compound	space group	system	functional	V/N [A^3/atom]	experiment
GaB3Sb4	Pmm2	-	PBEsol	20	-
MgCdPt2In2	P-4m2	biaxially strained by +1% in the (001) plane	PET-OMAD-S (machine-learned potential)	21	-
SrTiO3 (strontium titanate)	R-3c	-	vdW-DF3-opt1	12	SrTiO3 (Pm-3m): volume 11.91 Å³/atom (diffraction)
Mo3WN4	P-6m2	+0.8% uniaxial strain parallel to [11-20]	HSE06	10	-
CaV2O6 (calcium metavanadate)	C2/m	-	CHGNet 0.3.0 (machine-learned potential)	16	-
Sc4RuIr3	Im-3m	-	PET-OMAD-S (machine-learned potential)	16	-
SnSi3	P-4m2	pressure: 2 GPa	PET-MAD-S 1.6 (machine-learned potential)	23	-
MoPt3Zn2	P4/mmm	-	r2SCAN-L	15	-
MnRuAl	P4/nmm	-	PET-OMat-S (machine-learned potential)	13	-
ScCdGaAl	Pmmm	-	HSE06	19	-
Rb2Ag2TiSe4	C222	-	PET-MAD-S 1.6+D3(BJ) (machine-learned potential)	28	-
YRu	P63/mmc	-	r2SCAN	23	-
Sr3AgPd2Zn3Ga3	Cm	-	HSE06	24	-
LaNiCuGa	R3m	-	r2SCAN	19	-
PbSnSSe	R3m	-0.8% uniaxial strain parallel to [1-100]	CHGNet 0.3.0 (machine-learned potential)	27	-
Ba3Ag2Cd2As4	P-3m1	-	B1WC	27	-
CaZnSi2N4	I-4	-	WC	11	-
Cd2BeZnS2Se2	Pm	-	PBEsol	22	-
LaY3PSbBi2	Pm	-	r2SCAN+D3(BJ)	30	-
GaAl2N3	P-3m1	at 4 GPa	r2SCAN	8	-
NaAg4Cl5	I4/mmm	-	PET-MAD-S 1.6+D3(BJ) (machine-learned potential)	21	-
O	Cmcm	-	r2SCAN+D3(BJ)	11	-
NaSnI3	Cmc21	-	rVV10	39	-
Ag2HgGeS3Te	Cm	+1.5% biaxial strain in the (001) plane	PBEsol	24	-